| crystal | symmetry | case | theory | remark | result | measured |
|---|---|---|---|---|---|---|
| CsAu | P-43n | - | DFT (r2SCAN) | - | energy of formation -0.35 eV/atom | - |
| TiMoMnRu3Ga2 | Cmme | (111) surface | DFT (PBEsol) | - | surface energy 2.45 J/m2 | - |
| KNb4O5F | P4/mmm | - | the RPA on the volume (on r2SCAN's orbitals) | - | volume by the RPA 13.14 Å³ per atom | volume = 13.15 Å³/atom (diffraction) |
| Ag2ZnPtS4 | P2/c | - | r2SCAN+rVV10 | - | density 6.44 g/cm³; energy above competing phases 133 meV/atom; cohesive energy 3.62 eV/atom | - |
| SrAlC2 (11-26) | R-3m | - | DFT (r2SCAN) | perhaps lowered by a distortion | surface energy 0.79 J/m2 | - |
| Mo4RhB4 | C2/m | - | DFT (r2SCAN) | - | density 9.09 g/cm³; energy above competing phases 27 meV/atom; cohesive energy 6.32 eV/atom; states at Fermi level 0.42 per eV per atom | - |
| AgRuO(PO4) | Pnna | - | r2SCAN+rVV10 | - | density 5.24 g/cm³; energy above competing phases 29 meV/atom; cohesive energy 4.97 eV/atom | - |
| Mg2(CH2O2N)(BO3) | Ama2 | - | hybrid DFT (HSE06) | - | computed band gap 6.20 eV | - |
| ErHfCoSi2 | C2/m | no spin | DFT (r2SCAN) | - | volume 16.6 Å³/atom | - |
| La7Ti4OsO21 | P3c1 | - | r2SCAN+U | - | density 6.84 g/cm³; energy above competing phases 16 meV/atom | - |
| Cu2TaO3 | P1 | - | DFT (r2SCAN) | - | density 7.53 g/cm³; energy above competing phases 41 meV/atom; cohesive energy 5.93 eV/atom; states at Fermi level 0.05 per eV per atom | - |
| Ga9As8N | P1 | - | AMSET (on r2SCAN's bands) | - | mobility of electrons in the cell 8738.6 cm²/(V s); mobility of holes in the cell 358.7 cm²/(V s) | - |